Simulation summary

formula, symmetry, system, functional, remark, result, measured
O2 Si1, P1, (001) in-plane biaxial strain of +2%, DFT-PBEsol, -, calculated lowest direct bandgap 5.653 eV, "unstrained O2 Si1 (P42/mnm): optical gap 8.75 eV (single crystal, 290 K, optical absorption threshold)"
Ge1 Mn1 Se1 Te1, R3m, -, MACE-MPA-0 (machine-learned potential), not the ground state, shear modulus (VRH average) 17.31 GPa; Young's modulus (Voigt–Reuss–Hill average) 45.82 GPa; C11 79.01 GPa; C12 35.48 GPa; C13 27.86 GPa; C33 56.99 GPa, -
ScGaAl2N4, P-42m, -, PET-OMat-S (machine-learned potential), without LO-TO splitting, highest-frequency Γ mode without LO–TO splitting 685 1/cm, -
Al1 Cu1 O4 Si1, I212121, under 3 GPa, rev-vdW-DF2, -, calculated lowest direct bandgap 0.945 eV, -